As2O3 (space group Fdd2), sheet, 1 layer
functional: r2SCAN+D3(BJ)
E_f: -1.25 eV per atom

CdGeI4 (space group Pm), 2D sheet, 1L nanosheet
functional: PET-MAD-S 1.6 (machine-learned potential)
remark: doubtful: it includes the strain energy of another functional's geometry
E_f: -0.65 eV per atom

IrCu (space group P-6m2)
functional: DFT-PBE
remark: doubtful: it includes the strain energy of another functional's geometry
E_f: 0.15 eV per atom

Hg2As3I (space group C2/c)
functional: PET-OMat-S (machine-learned potential)
E_f: -0.09 eV per atom

LaSbO4 (space group Cmc2_1)
functional: SevenNet-0 (machine-learned potential)
E_f: -2.39 eV per atom

Ge2Bi2Te5 (space group Cm)
functional: DFT-PBEsol
E_f: -0.10 eV per atom
measured: Ge2Bi2Te5 (P-3m1): formation enthalpy -210 kJ/mol, or -0.2418 eV/atom (powder, 298 K, EMF of concentration cells)

Ba2SO5 (space group C2/m)
functional: PW91
E_f: -2.30 eV per atom

Mg4Sn2SiGeN8 (space group P1)
functional: DFT (LDA)
remark: doubtful: it includes the strain energy of another functional's geometry
E_f: -0.93 eV per atom